Q: What does SevenNet-0+D3(BJ) (machine-learned potential) give for hexagonal In2SeS (space group P-6m2)?
A: The elastic constant C44 is 7.51 GPa and the Poisson's ratio (Hill average) is 0.328.

Q: What does PET-OMat-S (machine-learned potential) give for La2PdZn (space group P4/mmm)?
A: The elastic constant C44 is 7.35 GPa, the Poisson's ratio (Hill average) is 0.398, the longitudinal speed of sound in a polycrystal is 3.041 km/s, the transverse speed of sound in a polycrystal is 1.253 km/s and the elastic Debye temperature is 142.7 K.

Q: What does SevenNet-l3i5 (machine-learned potential) give for tetragonal divanadium nitride (space group I4_1/amd)?
A: The elastic constant C44 is 94.85 GPa.

Task: estimate the MACE-MPA-0 (machine-learned potential) result for Fe3MnPtNi (space group P3m1).
Answer: elastic constant C44 47.27 GPa, Poisson's ratio (Hill average) 0.344, longitudinal speed of sound in a polycrystal 4.758 km/s, transverse speed of sound in a polycrystal 2.319 km/s and elastic Debye temperature 333.4 K

Q: What does rVV10 give for trigonal PtSnS2Se2 (space group P3m1)?
A: The elastic constant C44 is 12.34 GPa and the Poisson's ratio (Hill average) is 0.284.

Task: estimate the PBEsol result for cubic Laves phase Co2Sc.
Answer: elastic constant C44 70.15 GPa, largest spin moment on one atom 0.841 μB, Poisson's ratio (Hill average) 0.227, longitudinal speed of sound in a polycrystal 5.015 km/s, transverse speed of sound in a polycrystal 2.979 km/s and elastic Debye temperature 418.2 K
As measured, it has a Debye temperature of 457 K (MgCu2 type, calorimetric, extrapolated to 0 K).

Task: estimate the PET-OMAD-S (machine-learned potential) result for tetragonal V2SiC (space group P4/mmm).
Answer: elastic constant C44 65.96 GPa, Poisson's ratio (Hill average) 0.282, longitudinal speed of sound in a polycrystal 8.057 km/s, transverse speed of sound in a polycrystal 4.442 km/s and elastic Debye temperature 653.9 K

Q: What does PET-OMat-S (machine-learned potential) give for PdNi3 (space group P4/mmm)?
A: The elastic constant C44 is 114.1 GPa, the Poisson's ratio (Hill average) is 0.324, the longitudinal speed of sound in a polycrystal is 5.475 km/s, the transverse speed of sound in a polycrystal is 2.793 km/s and the elastic Debye temperature is 407.1 K.

Q: What does PET-OMAD-S (machine-learned potential) give for tetragonal Ca4CCl4 (space group I4/mmm)?
A: The elastic constant C44 is 35.63 GPa, the Poisson's ratio (Hill average) is 0.266, the longitudinal speed of sound in a polycrystal is 5.660 km/s, the transverse speed of sound in a polycrystal is 3.198 km/s and the elastic Debye temperature is 383.5 K.

Q: What does PBEsol give for B2 ruthenium monoaluminide?
A: The elastic constant C44 is 138.1 GPa, the Poisson's ratio (Hill average) is 0.275, the longitudinal speed of sound in a polycrystal is 6.829 km/s, the transverse speed of sound in a polycrystal is 3.805 km/s and the elastic Debye temperature is 534.2 K.
Measurements on it find a Poisson's ratio of 0.28 (polycrystal, experimental column of Table 8).

Task: estimate the MACE-MPA-0 (machine-learned potential) result for tetragonal Bi4As (space group I4/mmm) (remark: doubtful: it relaxed to a cell whose proportions differ from the given one's by over 8%).
Answer: elastic constant C44 15.86 GPa

Q: What does LDA give for Ga2AlSbAs2 (space group P3m1)?
A: The elastic constant C44 is 34.27 GPa, the Poisson's ratio (Hill average) is 0.258, the Vickers hardness (empirical estimate) is 5.666 GPa, the longitudinal speed of sound in a polycrystal is 4.792 km/s, the transverse speed of sound in a polycrystal is 2.739 km/s and the elastic Debye temperature is 313.1 K.

Task: estimate the PBE+D3(BJ) result for Zn2NBr (space group P3m1).
Answer: elastic constant C44 3.29 GPa and Poisson's ratio (Hill average) 0.349

Q: What does MACE-MPA-0 (machine-learned potential) give for rhombohedral NbHfO4 (space group R-3m)?
A: The elastic constant C44 is 154.7 GPa, the Poisson's ratio (Hill average) is 0.345, the longitudinal speed of sound in a polycrystal is 6.806 km/s, the transverse speed of sound in a polycrystal is 3.310 km/s and the elastic Debye temperature is 501.4 K.

Task: estimate the MACE-MPA-0 (machine-learned potential) result for tetragonal Ni3Co2Si10 (space group I4/mmm).
Answer: elastic constant C44 85.30 GPa, Poisson's ratio (Hill average) 0.347, longitudinal speed of sound in a polycrystal 7.490 km/s, transverse speed of sound in a polycrystal 3.624 km/s and elastic Debye temperature 513.0 K

Task: estimate the PBEsol result for cubic Rh2Sb (space group Fm-3m).
Answer: elastic constant C44 50.75 GPa, Poisson's ratio (Hill average) 0.360, longitudinal speed of sound in a polycrystal 4.982 km/s, transverse speed of sound in a polycrystal 2.332 km/s and elastic Debye temperature 299.5 K